{"compound": "CoPd₃", "space_group": "Pm-3m, no. 221", "method": "r2SCAN", "formation enthalpy [eV atom⁻¹]": 0.01}
{"compound": "FeNbO₄ (iron(III) niobate)", "space_group": "Pbcn, no. 60", "method": "r2SCAN+U, with HSE06's ε∞", "ε_s": 41.1}
{"compound": "Mg5ZnSn6Sb12", "space_group": "I-4", "system": "(118) surface", "method": "r2SCAN", "remark": "perhaps lowered by a distortion", "γ_surf [J m-2]": 0.57}
{"compound": "CaTi₂O₂N₂", "space_group": "R-3m, no. 166", "method": "r2SCAN", "magnetization M [Bohr magnetons per atom]": 0.00}
{"compound": "Na2W2O7", "space_group": "Ima2", "method": "r2SCAN, for one domain at 0 K", "absolute c-axis piezoelectric strain coefficient d_33 [pC/N]": 11.7}
{"compound": "TcPdAs6", "space_group": "Pn-3", "method": "r2SCAN, quasi-harmonic to first order", "r²SCAN orientation-averaged coefficient of linear thermal expansion at room temperature [10⁻⁶/K]": 7.8, "linear thermal expansivity α averaged from 300 K to 1000 K using the r2SCAN meta-GGA [10⁻⁶/K]": 8.4, "Grüneisen γ (300 K, r²SCAN)": 1.35, "thermal pressure coefficient αK_T at room temperature calculated with r²SCAN [MPa/K]": 2.67}
{"compound": "In₅Nb₂S₄", "space_group": "P-3m1, no. 164", "method": "r2SCAN", "magnetization M [Bohr magnetons per atom]": 0.00}
{"compound": "Na₂BiNi₂V₃O₁₂", "space_group": "I4₁/acd, no. 142", "method": "r2SCAN+U", "volume per atom [Å^3/atom]": 11.9}
{"compound": "LaSc₃Te₆", "space_group": "C2/m, no. 12", "system": "temperature: 900, bands: hse06, carriers: electrons, doping: 19", "method": "AMSET without the carriers' screening of phonons (r2SCAN's bands fitted to HSE06's, with spin-orbit coupling)", "μ_e (AMSET, 900 K) [cm²/(V s)]": 13, "μ_e (AMSET, 900 K, second-best axis) [cm²/(V s)]": 15, "POP share of the total electron scattering rate at 900 K (pure crystal) [%]": 97, "Fröhlich scattering rate for electrons in the pristine material at 900 K [per ps]": 261.6, "electron drift mobility μ computed using AMSET at a carrier density of 10¹⁹ cm⁻³ and 900 K [cm²/(V s)]": 13, "electrical conductivity σ calculated with AMSET for 10¹⁹ cm⁻³ electron doping at 900 K [S/cm]": 20}
{"compound": "Y₄BiSe₃", "space_group": "Pm-3m, no. 221", "method": "r2SCAN+rVV10", "volume per atom [Å^3/atom]": 25.7}
{"compound": "BeIn6As4Se4", "space_group": "P-42m", "method": "TASK", "calculated TASK lowest direct band gap minus fundamental band gap [eV]": 0.00}
{"compound": "RbLi₂ErBr₄Cl₂", "space_group": "C2, no. 5", "method": "r2SCAN+rVV10", "formation enthalpy [eV atom⁻¹]": -2.10}
{"compound": "Zn₃Si₂As₆H₄", "space_group": "I-42d, no. 122", "method": "r2SCANh", "formation enthalpy [eV atom⁻¹]": -0.16}
{"compound": "LiNi₁₂O₁₃", "space_group": "R-3, no. 148", "system": "u: 7.0, double counting: following, bands: r2scan, kelvin: 600, wavelength: 5000", "method": "r2SCAN+DMFT at 600 K with U = 7 eV and no U on the anions", "PM-phase bandgap E_g in the DMFT calculation of optical spectra [eV]": 0.0, "reflectivity at 5000 nm (DMFT) [%]": 68, "absorption coefficient at a wavelength of 5000 nm from dynamical mean-field theory [per μm]": 11.7, "DMFT optical conductivity integrated up to 0.5 eV, normalized to the band-structure value [%]": 6, "solar absorptance α_s of the smooth metallic surface (DMFT) [%]": 84, "light transmittance τ_v (metal film, thickness 10 nm, DMFT) [%]": 84}
{"compound": "MgZnNiO₃", "space_group": "P3m1, no. 156", "method": "r2SCAN", "theoretical density [g/cm^3]": 5.81, "ΔE vs. competing phases [meV/atom]": 53, "atomisation energy per atom [eV atom⁻¹]": 4.61}
{"compound": "Cs(OF₂)(PF₆)", "space_group": "P2₁/m, no. 11", "system": "element: O", "method": "BSE on r2SCAN", "E_CBM − E_peak for the first O K-edge XANES peak (BSE) [eV]": 9.1, "O K-edge XLD [Mb]": 24.29}
{"compound": "AlB2-type titanium diboride", "method": "phonons alone in r2SCAN, at 300 K", "electron MFP at room temperature from r²SCAN [nm]": 37.8}
{"compound": "Pt2SeS", "space_group": "P-4m2", "system": "(101) surface", "method": "r2SCAN", "γ_surf [J m-2]": 0.81}
{"compound": "ZnBeS2", "space_group": "I-42d", "method": "r2SCAN+rVV10", "formation enthalpy [eV atom⁻¹]": -1.10}
{"compound": "GaGeCN", "space_group": "R3m, no. 160", "system": "temperature: 300, grain: 20", "method": "HSE06", "BTE-predicted c-direction phonon thermal conductivity κ_ph at room temperature in HSE06 [W/(m K)]": 156.65}
{"compound": "β-Cu2V2O7", "space_group": "C2/c", "method": "r2SCAN+U", "volume per atom [Å^3/atom]": 13.3, "observed": "volume = 13.30 Å³/atom (diffraction)"}
{"compound": "Al2O3", "space_group": "Cmc21", "method": "r2SCAN", "electronic dielectric constant": 2.44, "frequency of the lowest Γ-point optical mode [1/cm]": 164, "top of the phonon spectrum at Γ with the LO–TO correction applied [1/cm]": 1162, "observed": "Al2O3 (phase not stated): electronic permittivity = 3.1 (square of refractive index)"}
{"compound": "CuCrS₂ (copper chromium disulfide)", "space_group": "R-3m, no. 166", "method": "HSE06", "calculated band gap E_g [eV]": 1.97, "observed": "CuCrS2 (R3m): band gap = 0.83 eV (nanostructure, UV-vis-NIR absorption)"}
{"compound": "K2CuO2", "space_group": "Immm", "system": "temperature: 300", "method": "Boltzmann equation in r2SCAN+U", "mean fractional phonon linewidth ⟨Γ/ω⟩ at room temperature from r²SCAN+U [%]": 3.9, "off-diagonal share of the phonon thermal conductivity at room temperature in an r2SCAN+U BTE calculation [%]": 5.94}